Calculated properties

1. VPt (P4/mmm), -2% uniaxial deformation along [001]: HSE06 volume 13.7 Å³ per atom [experimental value: unstrained VPt (P4/mmm): volume 14.08 Å³/atom (diffraction)]
2. Pd8Te (I4/mmm), +2% uniaxial deformation along [001]: HSE06 volume 15.6 Å³ per atom
3. Mg2GeSe4 (I-42m): LDA energy of formation -0.76 eV per atom
4. HfNb3Se6 (R-3): MACE-MPA-0 (machine-learned potential) lowest optical phonon at the zone centre (negative if imaginary) 45.57 cm⁻¹
5. Al4GeO8 (C2/m), +2% uniaxial deformation along [100]: DSH calculated smallest direct gap 8.052 eV
6. Zn3Mg3Se5Te (P3m1): PBEsol elastic Debye temperature 238.1 K
7. alpha-krypton difluoride, under 4 GPa pressure: HSE06+D3 calculated band gap 5.10 eV
8. MgTiZnGa (Pmmm): HSE06 (remark: without LO-TO splitting) top optical phonon 326 cm⁻¹
9. Ni3C (R-3c): LDA density of states within about 0.4 eV of the Fermi level 0.618 states/eV per atom
10. InS (Fmm2): SevenNet-l3i5+D3(BJ) (machine-learned potential) energy of formation -0.60 eV per atom [experimental value: InS (Pnnm): formation enthalpy -138.1 kJ/mol (298.15 K)]
11. Li2PbS3 (Imm2): r²SCAN mean electron mass 0.44 electron masses
12. TaAgAl (I4mm), on the lattice of TaPtAl: r2SCAN+D3(BJ) calculated band gap 0.00 eV
13. HfGeS4 (I41/a): PBEsol (remark: without LO-TO splitting) top optical phonon 397 cm⁻¹
14. Nb4VCrC2N4 (Cm), +3% biaxial strain parallel to (100): PBEsol (remark: without LO-TO splitting) top optical phonon 624 cm⁻¹
15. Zr3NbZn2 (P4/mmm): r2SCAN-L density of states within about 0.2 eV of the Fermi level 0.934 states/eV per atom
16. Ag3In2GaS6 (C2/m): PBE0 (remark: doubtful: it includes the strain energy of another functional's geometry) energy of mixing from AgGaS2 and AgInS2 in the R-3m structure 8.262 meV/atom
17. CdPtSn2O6 (Cmmm): r²SCAN (remark: without LO-TO splitting) top optical phonon 727 cm⁻¹
18. CdLaYAl (F-43m): HSE06 elastic constant C44 51.75 GPa, Poisson's ratio (Hill average) 0.247, longitudinal speed of sound in a polycrystal 4.264 km/s, transverse speed of sound in a polycrystal 2.472 km/s, elastic Debye temperature 271.7 K
19. FeSi-type AuBe: PET-MAD-S 1.6 (machine-learned potential) volume 13.0 Å³ per atom [experimental value: volume 12.71 Å³/atom (diffraction)]
20. BaSr2Ca3 (P4/mmm): AM05 density of states within about 0.4 eV of the Fermi level 1.495 states/eV per atom
21. MnOsAl (P4/nmm): WC density of states within about 0.2 eV of the Fermi level 0.881 states/eV per atom
22. RbAuS (P-6m2): PBEsol shear modulus (Hill average) 19.82 GPa, Young's modulus (Hill average) 51.93 GPa, Poisson's ratio (Hill average) 0.310, longitudinal speed of sound in a polycrystal 3.283 km/s, transverse speed of sound in a polycrystal 1.722 km/s, elastic Debye temperature 193.4 K
23. CsRbMg3SiAs4 (P2), shear strain of +1.5% between the [010] and [100] directions: PBEsol energy relative to the unstrained cell 0.483 meV/atom, shear stress 0.381 GPa
24. RbSrBi (P4/nmm): PET-OMat-S (machine-learned potential) elastic constant C44 3.99 GPa, Poisson's ratio (Hill average) 0.298, longitudinal speed of sound in a polycrystal 2.249 km/s, transverse speed of sound in a polycrystal 1.207 km/s, elastic Debye temperature 109.5 K
25. LiHfRhPb (F-43m): LDA energy of formation -0.55 eV per atom
26. Ti4Co2Al3Ga3 (I4/mmm): PET-OMat-S (machine-learned potential) shear modulus (Hill average) 73.13 GPa, Young's modulus (Hill average) 183.9 GPa, highest zone-centre vibration of the computed cell 339.0 cm⁻¹, energy of mixing from Ti2CoAl3 and Ti2CoGa3 in the P4/mmm structure -1.744 meV/atom, Poisson's ratio (Hill average) 0.258, longitudinal speed of sound in a polycrystal 6.275 km/s
27. RuPd2NiGe2 (P-4m2): r2SCAN+rVV10 volume 14.2 Å³ per atom
28. SrMg2P2O8 (P-3): PBEsol volume 14.3 Å³ per atom
29. YRu2GeP (I4mm): r²SCAN density of states within about 0.4 eV of the Fermi level 0.354 states/eV per atom
30. molybdenum trioxide (MoO3) (P63): LDA calculated band gap 2.30 eV [experimental value: MoO3 (Pnma): band gap 2.9 eV]
31. Hf2CuC (P63/mmc): PBEsol lowest optical phonon at the zone centre (negative if imaginary) 19.72 cm⁻¹
32. Nb5V (C2/m): LDA density of states within about 0.2 eV of the Fermi level 1.568 states/eV per atom